Simulation summary

Crystal & Space group & System & Functional & Remark & Static dielectric constant & observed \\
\hline
Ag1 In1 Te2 & I$\bar{4}$2m & - & r2SCAN & - & 11.3 & Ag1 In1 Te2 (I-42d): static permittivity = 8.1 (300 K, E perpendicular to [111]) \\
NaLiRaSnSe4 & I-4 & +3.6% uniaxial strain along [001] & PBEsol & - & 10.7 & - \\
Cl3 Rb1 & R$\bar{3}$m & - & PBEsol & - & 7.4 & - \\
Al2 Mg3 Se6 & R3 & - & PBEsol & - & 8.1 & - \\
Mg1 Se1 Te1 Zn1 & Cc & - & r2SCAN & - & 8.6 & - \\
O3 Sr1 Zr1 & Pnma & - & PBEsol & - & 37.4 & static permittivity = 30 (ceramic, at 11 GHz) \\
Ca4 Pb1 Te5 & I4/mmm & under 2 GPa & PBEsol & doubtful & 21.4 & - \\
Mg1 Na2 Se4 Sn1 & I$\bar{4}$ & under 1 GPa & PBEsol & - & 10.3 & - \\
Cd1 Mg2 Se4 Zn1 & P$\bar{4}$2m & - & PBEsol+U & - & 8.7 & - \\
Ga1 In1 Mg4 N8 P2 & Pm & - & r2SCAN & - & 9.0 & - \\
Al1 Cs2 F6 Na1 & Fm$\bar{3}$m & - & GAM & - & 7.7 & - \\
As1 Ba1 Br1 Ca1 & R$\bar{3}$m & - & PBEsol & - & 11.7 & - \\
Ca3 F2 Sn1 & Cmcm & +0.8% biaxial strain parallel to (001) & PBEsol & doubtful & 24.9 & - \\
KBrF2 & C2/m & - & r2SCAN & - & 5.2 & - \\
Br2 O2 Sr2 Zn1 & C2/m & -0.5% biaxial strain parallel to (100) & PBEsol & - & 11.5 & - \\
alpha-B & - & -1.2% biaxial strain parallel to (0001) & r2SCAN & - & 9.2 & unstrained B (phase not stated): static permittivity = 13 (at 0.5 MHz) \\
α-Ga$_2$O$_3$ & R$\bar{3}$c & +3% strain applied along the [1$\bar{1}$00] axis & r2SCAN & - & 15.0 & Ga2O3 (alpha, corundum, R-3c): static permittivity = 18.01 (film, along c, 300 K, infrared ellipsometry with LST relation) \\
B2 O3 Pb1 S3 Zr1 & P1 & - & PBEsol & - & 19.5 & - \\
scheelite-type CaMoO4 & I41/a & +1% biaxial strain in the (110) plane & r2SCAN & - & 11.0 & unstrained CaMoO4 (I41/a): static permittivity = 10.8 (ceramic, at microwave frequency) \\
Cs1 In1 O4 Rb1 Y1 & P2/m & - & r2SCAN+D3(BJ) & - & 13.9 & - \\
Ba1 Ga2 O4 & P2$_1$ & fixed SrGa$_2$O$_4$ cell & r2SCAN & - & 8.5 & - \\
Cu1 In1 S4 Si1 & I$\bar{4}$ & (001) biaxial strain, ε$_∥$ = +1%, ε$_⊥$ = 0 & r2SCAN & - & 9.1 & - \\
Mg5 S1 Se1 Te3 & R3m & -0.8% strain applied along the [0001] axis & r2SCAN & - & 7.3 & - \\
Be2Cd2SeTe3 & Fmm2 & - & PBEsol & - & 10.8 & - \\